Computed values

[vdW-DF-cx] BN (#187), atomically thin sheet, 2 ML: cleavage energy = 0.57 J/m2
[vdW-DF-cx] Hf4S5Se3 (Cm), sheet, 2 layers (remark: doubtful): ionization energy = 6.07 eV
[SevenNet-l3i5 (machine-learned potential)] Zn3Al2Si3N8 (Pm): volume = 10.6 Å³/atom
[LDA] InBP2 (#160), (11-20) face, 5.4 Å thick: calculated band gap = 0.19 eV
[BLYP] WMoGe2Si2 (#12), (100) face, 12.1 Å thick (remark: doubtful: it includes the strain energy of another functional's geometry): surface energy = 1.05 J/m2
[PBE] MgZn5O6 (#146), Ga-for-Zn substitution (GaZn) (site 2 of 3), site fraction 1/10: lattice constant a = 5.708 Å, lattice constant c = 15.93 Å, mean distance from the doped site to its 4 nearest neighbours = 1.916 Å, change in volume per atom = 1.017 %
[PBEsol] KNa2Cl3 (#71) (remark: without LO-TO splitting): top optical phonon = 212 cm-1
[LDA] Nb2Mo2Ge3Si5 (Amm2): density of states within about 0.4 eV of the Fermi level = 0.305 states/eV per atom
[PBEsol] BaTi2As2O (#123), Mn-for-Ti substitution (MnTi), site fraction 1/8: lattice constant a = 4.000 Å, lattice constant c = 7.215 Å, mean distance from the doped site to its 2 nearest neighbours = 1.968 Å, change in volume per atom = -0.967 %
[rSCAN] ordered Hf0.25Zr0.75O2 (#25), Bi-for-Zr substitution (BiZr) (site 1 of 2), site fraction 1/6: net spin moment of the cell = 1 μB, largest spin moment on one atom = 0.144 μB
[PBE] Cd2ZnTe3 (#156), (11-20) face, 4.6 Å thick: electron affinity = 3.40 eV
[PET-OMat-S (machine-learned potential)] TiNbO4 (#7): volume = 11.6 Å³/atom
[PBE] W2MoSi6 (#21), (001) face, 6.6 Å thick (remark: doubtful: it includes the strain energy of another functional's geometry): surface energy = 2.07 J/m2
[r²SCAN] Ti3MoN2 (#44), (010) face, 8.3 Å thick: mean distance to the nearest neighbour = 2.021 Å, distance between the film's outermost nuclei = 6.507 Å, shortest distance between two atoms = 1.958 Å
[PBEsol] Ta4N5 (#87), (001) face, 6.4 Å thick: mean distance to the nearest neighbour = 2.050 Å, distance between the film's outermost nuclei = 4.734 Å, shortest distance between two atoms = 1.984 Å
[HSEsol] AuPS4 (I-4), (100) surface, 9.8 Å film: ionization energy = 6.59 eV
[LDA] PbZnO2 (#99), atomically thin sheet, 3 ML: cleavage energy = 0.70 J/m2
[PW91] Li2PdIn (#216), (110) face, 6.7 Å thick: density of states within about 0.2 eV of the Fermi level = 0.520 states/eV per atom
[PBE+D3(BJ)] CaAg (Cmcm), (100) surface, 4.1 Å film: surface energy = 0.88 J/m2
[PBE+D3(BJ)] W2S3Se (P3m1), Bi substituting for W (next to 6 S), 1 in 8: calculated widest gap near the Fermi level = 0.321 eV, calculated gap between filled and empty levels = 0.000 eV
[PBE] BiSb3Se4Te2, sheet: electron affinity = 4.77 eV
[PBEsol] CoFe (#65), (010) face, 8.0 Å thick: mean distance to the nearest neighbour = 2.376 Å, distance between the film's outermost nuclei = 6.079 Å, shortest distance between two atoms = 2.339 Å
[r²SCAN] L10 PdPt, (110) face, 13.6 Å thick: density of states within about 0.2 eV of the Fermi level = 1.768 states/eV per atom
[PBE] In2GaPAs2 (#156), (11-20) face, 6.3 Å thick: mean distance to the nearest neighbour = 2.516 Å, distance between the film's outermost nuclei = 4.936 Å, shortest distance between two atoms = 2.341 Å
[PBE+D3(BJ)] tetragonal SnO: lattice constant a = 3.838 Å, lattice constant c = 4.748 Å, density = 6.397 g/cm³, mean distance to the nearest neighbour = 2.243 Å, mean spacing of the layers = 4.748 Å; vs expt.: a = 3.802, c = 4.836 Å (tetragonal), density 6.45 g/cm³ (tetragonal, 298 K)
[r2SCAN+rVV10] HfTiSe2Te2 (#10): density of states within about 0.2 eV of the Fermi level = 0.241 states/eV per atom
[PBE+D3(BJ)] MoPI (#186), atomically thin sheet, 2 ML: density of states within about 0.2 eV of the Fermi level = 0.491 states/eV per atom
[rSCAN] Mo2Se3S, sheet (remark: doubtful): electron affinity = 3.75 eV
[PBEsol] SnGe2Si9 (#157): longitudinal speed of sound in a polycrystal = 6.843 km/s, transverse speed of sound in a polycrystal = 4.044 km/s, elastic Debye temperature = 480.3 K
[PBE] Mg2Pb (Fm-3m), (111) surface, 4.0 Å film: surface energy = 0.46 J/m2
[PET-OMat-S (machine-learned potential)] hcp Co: volume = 10.8 Å³/atom; vs expt.: volume 11.07 Å³/atom (diffraction)
[PBEsol] ordered Al0.5Ga0.5Te, atomically thin sheet: energy of mixing from AlTe and GaTe as such sheets = -13.00 meV/atom